Computed values

Crystal; Space group; Method; Remark; Result; measured
MnNiP; No. 62; r²SCAN; -; "largest local moment 3.45 μB; μ_0M_s 0.00 T; absolute spin polarisation at the Fermi level 0.00 %; energy by which FM order is favored over the best competing order -60 meV per magnetic atom"; -
Sc5In2O2; No. 74; r²SCAN; the magnetic order is undecided; "largest local moment 0.08 μB; μ_0M_s 0.04 T; absolute spin polarisation at the Fermi level 31 %; energy by which FM order is favored over the best competing order 1 meV per magnetic atom"; -
Zr5CoIn3; No. 193; r²SCAN; the magnetic order is undecided; "largest local moment 1.32 μB; μ_0M_s 0.06 T; absolute spin polarisation at the Fermi level 17 %; energy by which FM order is favored over the best competing order 7 meV per magnetic atom"; -
Fe2NiB; No. 82; r²SCAN; -; "largest local moment 2.68 μB; μ_0M_s 1.67 T; absolute spin polarisation at the Fermi level 52 %; energy by which FM order is favored over the best competing order 78 meV per magnetic atom"; -
MnFeGa; No. 129; r²SCAN; -; "largest local moment 3.52 μB; μ_0M_s 1.72 T; absolute spin polarisation at the Fermi level 2 %; energy by which FM order is favored over the best competing order 6 meV per magnetic atom"; -
Sc5Sb3; No. 193; r²SCAN; the magnetic order is undecided; "largest local moment 0.36 μB; μ_0M_s 0.08 T; absolute spin polarisation at the Fermi level 1 %; energy by which FM order is favored over the best competing order 2 meV per magnetic atom"; -
Mn8Si2B3; No. 59; r²SCAN; the magnetic order is undecided; "largest local moment 3.16 μB; μ_0M_s 0.00 T; absolute spin polarisation at the Fermi level 0.00 %; energy by which FM order is favored over the best competing order -3 meV per magnetic atom"; -
Gd6WO12; No. 148; HSE06; -; "largest local moment 6.84 μB; μ_0M_s 0.00 T; energy by which FM order is favored over the best competing order -3 meV per magnetic atom"; -
MnFe4SiB2; No. 140; r²SCAN; -; "largest local moment 2.58 μB; μ_0M_s 1.63 T; absolute spin polarisation at the Fermi level 18 %; energy by which FM order is favored over the best competing order 53 meV per magnetic atom"; MnFe4SiB2 (alloy, tetragonal Cr5B3 type, I4/mcm): saturation moment per atom 1.065 μB (5 K, SQUID magnetometry)
Ge2VO6; No. 15; r2SCAN+U; -; "largest local moment 0.80 μB; μ_0M_s 0.10 T; energy by which FM order is favored over the best competing order 1 meV per magnetic atom"; -
ScTl; No. 123; r²SCAN; the magnetic order is undecided; "largest local moment 0.42 μB; μ_0M_s 0.00 T; absolute spin polarisation at the Fermi level 0.00 %; energy by which FM order is favored over the best competing order -4 meV per magnetic atom"; -
ScHf5Si4; No. 83; r²SCAN; -; "largest local moment 0.16 μB; μ_0M_s 0.05 T; absolute spin polarisation at the Fermi level 0.00 %"; -
γ-lithium iron(III) oxide; -; r2SCAN+U; -; "largest local moment 3.96 μB; μ_0M_s 0.00 T; energy by which FM order is favored over the best competing order -176 meV per magnetic atom"; ordered moment 4.5 μB (tetragonal, for Fe, 77 K)
Lu2MnCo2; No. 71; r²SCAN; -; "largest local moment 3.55 μB; μ_0M_s 0.00 T; absolute spin polarisation at the Fermi level 0.00 %; energy by which FM order is favored over the best competing order -23 meV per magnetic atom"; -
K2VS2F; No. 164; r2SCAN+rVV10; the magnetic order is undecided; "largest local moment 1.79 μB; μ_0M_s 0.00 T; energy by which FM order is favored over the best competing order 0.0 meV per magnetic atom"; -
MnCoSn4; No. 87; r²SCAN; -; "largest local moment 3.88 μB; μ_0M_s 0.10 T; absolute spin polarisation at the Fermi level 74 %; energy by which FM order is favored over the best competing order -39 meV per magnetic atom"; -